Simulation summary

DFT (PBEsol) gives CaGaAsO (P63mc, no. 186) (remark: without LO-TO splitting) a highest phonon wavenumber at q = 0 (without LO–TO splitting) of 618 cm⁻¹.

r2SCAN meta-GGA predicts that ordered Sn0.2Si0.3Ge0.5 (R3m, no. 160) (+1.5% shear, axes [0001] and [1-100]) has a min. optical phonon freq. at Γ (imag. as negative) of 39.84 cm⁻¹.

vdW-DF3-opt2 gives Sc2HfIr2 (P-3m1) an E_f of -0.88 eV atom⁻¹.

r2SCAN meta-GGA predicts that BaLaO2Cl (P4mm, no. 99) has an E_f of -3.30 eV atom⁻¹.

optPBE-vdW gives TiVMoRuN2 (C2, no. 5) a cell volume per atom of 11.6 Å^3/atom.

HSE06+D3(BJ) predicts that ordered PtSe1.5Te0.5 (P3m1, no. 156) has a theoretical band gap Eg of 0.00 eV.

HSE06 hybrid DFT gives rhombohedral BaBiO3 (R-3, no. 148) (uniaxial [0001] strain of +0.8%) a theoretical smallest direct gap of 2.076 eV, an energy difference ΔE with respect to the unstrained lattice of 0.429 meV/atom and a uniaxial stress (tension positive) of 1.039 GPa.

MACE-MPA-0 (machine-learned potential) predicts that MnP-type NiSi (uniaxial [010] strain of +0.75%) has a cell volume per atom of 12.1 Å^3/atom. Experimentally, unstrained NiSi (Pnma) has a volume of 12.15 Å³/atom (diffraction).

r2SCAN meta-GGA predicts that ordered Ba0.5Sr0.5Sc2S2Se2 (C222, no. 21) has a D_calc of 3.455 g/cm³, an average nearest-neighbour interatomic distance of 2.601 Å, an a of 6.814 Å, a b-axis length of 11.00 Å, a c-axis lattice parameter of 10.88 Å and an avg. distance from Ba to its 8 NNs of 3.333 Å.

r2SCAN+SOC predicts that Sc6TaVO2 (Fm-3m, no. 225) has a DOS within ~0.2 eV of EF of 0.851 states/eV per atom, a largest atomic spin magnetic moment of 2.568 μ_B and a largest magnitude of the atomic orbital moment μL of 0.020 μ_B.

DFT (PBEsol) gives LuZr3 (P-6m2, no. 187) a cell volume per atom of 23.4 Å^3/atom.

optB86b-vdW gives V6Pd2CuAu (Amm2, no. 38) (uniaxial [001] strain of -2%) a theoretical band gap Eg of 0.00 eV.